DFT results

Q: What does DFT (PBEsol) give for La<sub>2</sub>Hf<sub>2</sub>O<sub>7</sub> (C2/m) (remark: doubtful)?
A: The hole effective mass (harmonic mean over directions) is 1.686 mₑ.

Q: What does DFT (r2SCAN) give for AgCuIn (I4/mmm)?
A: The volume per atom is 18 Å³/atom.

Q: What does DFT-LDA give for LaMnGe (Pmmn) (AFM ↑↓↑↓) (remark: doubtful: it includes the strain energy of another functional's geometry)?
A: The energy relative to the solution from a ferromagnetic initial guess is -5.598 meV per Mn atom.

Q: What does DFT (r2SCAN) give for TaNbW<sub>6</sub> (P4/mmm) (remark: doubtful: the k-mesh, or the interpolation on it, may be too coarse)?
A: The average DOS within approximately ±0.2 eV of the Fermi level is 0.367 states/eV per atom.

Q: What does PET-OMat-S (machine-learned potential) give for TiFe<sub>2</sub>Al (P4/mmm)?
A: The volume per atom is 12 Å³/atom.

Task: estimate the DFT (r2SCAN) result for Ti4TaCrB4 (P3m1) (remark: doubtful).
Answer: ΔE<sub>f</sub> -0.2 eV atom⁻¹

Task: estimate the TASK result for cubic perovskite SrSiO<sub>3</sub> (remark: doubtful).
Answer: hole effective mass (harmonic mean over directions) 0.920 mₑ

Task: estimate the AM05+SOC result for B2 TaRu (Pm-3m) (at 1.5 GPa).
Answer: average DOS within approximately ±0.2 eV of the Fermi level 1.512 states/eV per atom and avg. Fermi velocity v<sub>F</sub> 3.403 10⁵ m/s

Task: estimate the MS2 result for K<sub>2</sub>LiCrH<sub>6</sub> (P-3m1).
Answer: calculated band gap 3.3 eV

Task: estimate the DFT (r2SCAN) result for Zn<sub>4</sub>In<sub>2</sub>AsPN<sub>8</sub> (Pm).
Answer: electron effective mass 0.21 mₑ

Q: What does PBEsol+U give for RbNiO<sub>6</sub>I (P312) (under 3 GPa)?
A: The electron effective mass is 2.59 mₑ.

Experiment gives NaAuCl4 (P21/c) a volume of 26.29 Å³/atom (diffraction).
Task: estimate the DFT (PBEsol) result for NaAuCl<sub>4</sub> (C2/c).
Answer: volume per atom 26 Å³/atom

Task: estimate the DFT (PBEsol) result for Zr4NiIrGe2Si2 (Cm).
Answer: volume per atom 17 Å³/atom

Q: What does DFT (r2SCAN) give for PbCdSn<sub>2</sub>Se<sub>4</sub> (Imma)?
A: The lattice constant a is 8.452 angstrom, the b-axis length is 8.482 angstrom, the lattice constant c is 11.97 angstrom, the D<sub>calc</sub> is 6.757 g/cc and the mean nearest-neighbour distance is 2.961 angstrom.

Task: estimate the DFT-LDA result for TaTi<sub>3</sub>Bi<sub>2</sub>P<sub>2</sub> (P3m1) (remark: without LO-TO splitting).
Answer: highest phonon wavenumber at q = 0 (without LO–TO splitting) 438 1/cm

Q: What does DFT (PBEsol) give for Zn<sub>3</sub>CdSi<sub>4</sub>As<sub>6</sub>Sb<sub>2</sub> (P1)?
A: The ΔE<sub>f</sub> is -0.1 eV atom⁻¹.

Task: estimate the DFT (PBEsol) result for MgLaZn<sub>2</sub>In (C2).
Answer: calculated band gap 0.0 eV

Task: estimate the DFT (r2SCAN) result for scheelite SrWO<sub>4</sub> (I4<sub>1</sub>/a) (-3.6% (110) biaxial strain, out-of-plane dimension fixed) (remark: doubtful: two programs disagree under PBEsol).
Answer: energy relative to the unstrained structure 24.17 meV atom⁻¹

Task: estimate the DFT (PBEsol) result for VGe<sub>2</sub> (P6<sub>2</sub>22) (biaxially strained by +2% in the (0001) plane).
Answer: energy relative to the unstrained structure 10.74 meV atom⁻¹ and mean in-plane normal stress in the tension-positive convention 5.838 GPa

Q: What does mBJ give for MgCdZnHgTe<sub>4</sub> (Pmm2) (ε_[010] = -1%, uniaxial)?
A: The electron effective mass is 0.16 mₑ.

Task: estimate the mBEEF result for Cs<sub>6</sub>OSe<sub>2</sub> (P-3m1) (under 1.5 GPa).
Answer: volume per atom 38 Å³/atom

Task: estimate the DD-RSH-CAM result for Fr4CdP2 (R-3m).
Answer: calculated E<sub>g</sub> (direct) 1.587 eV

Q: What does DFT (r2SCAN) give for monoclinic InTaO<sub>4</sub> (biaxially strained by -2% in the (010) plane)?
A: The optical transition energy (median) is 8.558 eV, the energy relative to the unstrained structure is 9.792 meV atom⁻¹ and the mean in-plane normal stress in the tension-positive convention is -6.223 GPa.

Q: What does vdW-DF3-opt1 give for K2LiAgBr2Cl2 (Pmm2) (remark: doubtful: it includes the strain energy of another functional's geometry)?
A: The ΔE<sub>f</sub> is -1.6 eV atom⁻¹.

Q: What does DFT (r2SCAN) give for Sn<sub>2</sub>Ge<sub>2</sub>Si<sub>3</sub> (R3m) (+1.6% (0001) biaxial strain, out-of-plane dimension fixed)?
A: The energy relative to the unstrained structure is 6.293 meV atom⁻¹ and the mean in-plane normal stress in the tension-positive convention is 2.560 GPa.

Q: What does BEEF-vdW give for Ag<sub>4</sub>Si<sub>3</sub> (I4mm)?
A: The volume per atom is 17 Å³/atom.

Task: estimate the DFT (PBEsol) result for KIn<sub>2</sub>GaI<sub>4</sub> (P2/m).
Answer: D<sub>calc</sub> 4.518 g/cc, mean nearest-neighbour distance 3.345 angstrom, lattice constant a 8.306 angstrom, b-axis length 4.775 angstrom, lattice constant c 8.307 angstrom and interaxial angle β in the conventional cell 109.3 °

Task: estimate the HISS result for FeIn<sub>2</sub>SnO<sub>6</sub> (R-3) (spins antiparallel between neighbouring (10-10) planes) (remark: doubtful).
Answer: calculated band gap 1.3 eV

Task: estimate the PET-OMat-S (machine-learned potential) result for In3Al2P4As (Imm2).
Answer: volume per atom 25 Å³/atom

Task: estimate the DFT (PBEsol) result for GdAgOS (P4/nmm).
Answer: hole effective mass (harmonic mean over directions) 0.520 mₑ, G<sub>H</sub> 39.41 GPa, isotropic Young's modulus in the Voigt–Reuss–Hill (VRH) scheme 103.1 GPa, single-crystal elastic constant C11 169.7 GPa, single-crystal elastic constant C12 74.10 GPa and single-crystal elastic constant C13 58.79 GPa

Q: What does DFT (r2SCAN) give for YNi2B2 (Fddd) (+2% uniaxial strain along [001])?
A: The average DOS within approximately ±0.2 eV of the Fermi level is 0.555 states/eV per atom, the energy relative to the unstrained structure is 1.763 meV atom⁻¹ and the uniaxial stress (tension positive) is 1.945 GPa.

Task: estimate the DFT (PBEsol) result for Al2Ge2O7 (C2/m) (at 9 GPa).
Answer: G<sub>H</sub> 80.55 GPa, isotropic Young's modulus in the Voigt–Reuss–Hill (VRH) scheme 213.6 GPa, VRH Poisson's ratio 0.326, aggregate compressional wave velocity V<sub>P</sub> 8.250 km s⁻¹ and S-wave velocity of the polycrystalline material 4.195 km s⁻¹